Computed values

| Crystal | Symmetry | Case | Functional | Remark | Result | experiment |
|---|---|---|---|---|---|---|
| alpha-BiB₃O₆ | - | - | PBE | - | computed direct band gap 4.253 eV | - |
| Cd2SSe | R-3m | - | PBEsol+SOC | doubtful | N(E) within ~0.2 eV of E_F 0.130 states/eV per atom | - |
| Ag8SnSe6 | Pmn21 | - | r²SCAN | - | cell volume per atom 23.2 Å^3/atom | volume = 22.80 Å³/atom (diffraction) |
| beta-NaS | - | - | LDA | doubtful: it includes the strain energy of another functional's geometry | enthalpy of formation -0.93 eV atom⁻¹ | formation enthalpy = -398 kJ/mol for Na2S2 (powder, 298.15 K, experimental value quoted from the National Bureau of Standards tables) |
| Ti₂V₂Mn₂FeCo | P4mm, tetragonal | - | PBEsol | - | computed band-gap energy 0.00 eV | - |
| Zr₂SSe₃ | - | 2D slab | PBE | - | valence band maximum below the vacuum level 5.61 eV | - |
| hexagonal VB₂ | - | - | r²SCAN | - | cell volume per atom 7.8 Å^3/atom | volume = 7.82 Å³/atom (diffraction) |
| Gd₃Pt₂Al₂ | Pbcm, orthorhombic | - | PBE+U | - | magnetic moment 3.25 μB per atom | - |
| TaMoN₂ | P3̄m1, trigonal | -1.6% (101̄0) biaxial strain | PBEsol | - | cell parameter along the c axis 5.639 angstrom; crystal density 12.68 g/cm³; average distance from each atom to its closest neighbor 2.164 angstrom; shortest bond length from Ta to its first coordination sphere 2.179 angstrom; maximum first-shell bond length around tantalum 2.183 angstrom; (101̄0) out-of-plane strain 1.320 % | - |
| RbKCd₂F₆ | Fm3̄m, cubic | - | vdW-DF2 | - | enthalpy of formation -2.76 eV atom⁻¹ | - |
| B₅N₂P₃ | Imm2, orthorhombic | - | PBE | - | enthalpy of formation -0.35 eV atom⁻¹ | - |
| RhCoPd₂ | C2/m, monoclinic | - | SevenNet-l3i5 (machine-learned potential) | - | enthalpy of formation 0.11 eV atom⁻¹ | - |
| Mn3VGeO7 | P63 | - | PBE+U | - | magnetic moment 0.00 μB per atom | - |
| AlBNSb | Pmm2, orthorhombic | constrained to the AlBNAs lattice | PW91 | - | N(E) within ~0.2 eV of E_F 0.192 states/eV per atom; average v_F 8.191 10⁵ m/s | - |
| GeSi₃C₆ | Cm, monoclinic | +2.4% (010) biaxial strain | r²SCAN+D3(BJ) | - | computed band-gap energy 0.00 eV | - |
| Ti₈C₅ | R3̄m, rhombohedral | - | WC | doubtful: the average over energy may be far from the value at the Fermi level itself, and can even change the other way | N(E) within ~0.4 eV of E_F 0.506 states/eV per atom | - |
| hexagonal delafossite YCuO₂ | - | under 3 GPa pressure | PBE | without LO-TO splitting | ω_max(Γ) 721 cm^-1 | - |
| BiTaN₂Cl₂ | Cmmm, orthorhombic | - | RPBE | - | computed band-gap energy 0.00 eV | - |
| Pt3Cd | Pm-3m | - | MACE-MPA-0 (machine-learned potential) | - | longitudinal sound velocity v_l (polycrystalline) 3.756 km s⁻¹; polycrystalline transverse sound velocity 1.817 km s⁻¹; θ_D from the mean sound velocity 238.9 K | - |
| wurtzite AlN | P63mc | -1.5% biaxial strain in the (0001) plane | PBEsol | - | wavenumber of the lowest-lying optical phonon at the Brillouin zone centre (negative if imaginary) 226.8 cm^-1 | - |
| Ge₂N₂O | Imm2, orthorhombic | -1.5% uniaxial deformation along [010] | PET-MAD-S 1.6 (machine-learned potential) | - | strain-induced change in total energy 1.553 meV/atom; axial stress under uniaxial loading (tensile positive) -2.408 GPa | - |
| ScNiBi | F4̄3m, cubic | constrained to the YNiBi lattice | PBE | - | largest atomic spin magnetic moment 0.000 μB | - |
| KPb₂PCl₂ | P6̄m2, hexagonal | under 4 GPa pressure | PBEsol | - | volumetric change -8.970 % | - |
| Cr₂AsBr₂I | Pmm2, orthorhombic | - | rev-vdW-DF2 | - | magnetic moment 1.00 μB per atom | - |
| LiMgSb | P4/nmm, tetragonal | - | PBEsol | - | a-axis lattice constant 4.213 angstrom; cell parameter along the c axis 7.141 angstrom; crystal density 4.009 g/cm³; average distance from each atom to its closest neighbor 2.808 angstrom | - |
| Pb2AsNbO6 | Amm2 | - | HSE06@PBE | - | computed direct band gap 3.055 eV | - |
| SrReH₉ | P6₃/mmc, hexagonal | - | r²SCAN | - | electron band mass 1.38 m_0 | - |
| Mn3IrN | P-4m2 | -2.4% uniaxial strain along [100] | SevenNet-l3i5 (machine-learned potential) | doubtful | cell volume per atom 11.7 Å^3/atom | unstrained Mn3IrN (Pm-3m): volume = 11.98 Å³/atom (diffraction) |
| Sc₂PCl₃ | P4/mmm, tetragonal | +3% uniaxial deformation along [110], cell otherwise fixed | PW91 | - | N(E) within ~0.2 eV of E_F 0.375 states/eV per atom; strain-induced change in total energy 7.335 meV/atom; axial stress under uniaxial loading (tensile positive) 3.204 GPa | - |
| ZrTiO₄ | Cmmm, orthorhombic | under biaxial strain of +1% in the (001) plane, other dimensions fixed | MS2 | - | computed band-gap energy 2.46 eV | unstrained ZrTiO4 (alloy, Pbcn): band gap = 3.65 eV (diffuse reflectance at room temperature) |
| WMoSeS2Te | - | sheet, +0.8% uniaxial strain along a shortest lattice vector | HSE06@PBE | - | computed band-gap energy 2.00 eV | - |
| zincblende CdTe | - | - | LDA+U | - | computed direct band gap 0.633 eV | band gap = 1.5 eV (sphalerite, at Γ) |